First-principles data

DFT-PBEsol gives MnCr2TiO6 [R3] a net magnetization of 0.10 μ_B/atom.
DFT-PBEsol predicts that Fe3Co3Ga2C [P4mm] has a net magnetization of 0.80 μ_B/atom.
DFT-r2SCAN predicts that rutile MoO2 [P4_2/mnm] (at 5 GPa, started as P-421m) has a net magnetization of 0.67 μ_B/atom.
DFT (LDA) predicts that IrMn [P4/mmm] (+2.4% biaxial strain in the (001) plane) has a net magnetization of 0.00 μ_B/atom.
DFT-HSE06 gives Li2MnV3O8 [R3m] a net magnetization of 0.57 μ_B/atom.
DFT-PBE gives FeCoPtNi [Pmmm] (+0.75% biaxial strain in the (001) plane) a net magnetization of 1.44 μ_B/atom. As measured, unstrained Fe0.25Co0.25Ni0.25Pt0.25 (alloy, Fm-3m) has a saturation moment per atom of 1.464 μB (magnetization isotherm at 50 K).
DFT-PBE predicts that KBaFe4As4 [Cmmm] has a net magnetization of 0.00 μ_B/atom.
DFT-PBE gives EuGa2S2Se2 [Pm] (-1.5% biaxial strain in the (001) plane) a net magnetization of 1.00 μ_B/atom.